DFT results

Compound & Space group & Case & Theory & Volume [Å3/atom] & experiment \\
\hline
CdCl2-type cobalt chloride & - & - & r²SCAN+U+rVV10 & 21 & volume 21.09 Å³/atom (diffraction) \\
Ca2Fe6O11 & R-3m & - & HSE & 15 & - \\
Sr9Ni2Pd19 & P-3m1 & - & r²SCAN & 20 & - \\
Tl₂Cd₃Te₄ & Pm & without spin polarization & r²SCAN+rVV10 & 34 & - \\
SrFeN2 & P21/c & - & r²SCAN & 14 & - \\
PtAl4Ge5 & R-3m & - & r²SCAN & 21 & - \\
Sr2BiAlO5 & P21 & - & r²SCAN & 16 & - \\
RhHfO₄ & P2₁/m & - & r²SCAN & 13 & - \\
Sr2TeO5 & P212121 & - & r²SCAN & 14 & - \\
VRhGe & Pnma & - & r²SCAN & 15 & - \\
FeRhO₃ & P6₃/mmc & - & r²SCANh & 11 & - \\
Y₂Cu₅Bi & P2₁/m & - & r²SCAN & 19 & - \\
CaSi₂Sb & P2₁ & - & r²SCAN & 26 & - \\
Mg₃TiN₃ & P6₃/mmc & - & r²SCAN & 12 & - \\
bismuth oxide & P6₂ & - & r²SCAN & 22 & Bi2O3 (P-421c): volume 16.88 Å³/atom (diffraction) \\
Sr₂SnWO₆ & P1 & - & r²SCAN & 16 & - \\